Crystal; Space group; Case; Theory; Result; lab value
AuSe; C2/m, no. 12; -; DFT-PBEsol; formation energy per atom -0.05 eV atom⁻¹; formation enthalpy = -7.95 kJ/mol (powder, 298.15 K, Knudsen effusion vapour pressure)
(100) MgTaNbO₆ surface; P-42₁m, no. 113; 4.7 Å thick film; HSE06@PBE; calculated band-gap energy 5.05 eV; -
W₆Mo; R-3, no. 148; -; MACE-MPA-0 (machine-learned potential); bulk modulus B0 358 GPa; -
(001) rocksalt ZrN surface; -; 18.2 Å thick film; revPBE; calculated band-gap energy 0.00 eV; bulk ZrN (NaCl type, Fm-3m): band gap = 0 eV (a metal, no gap)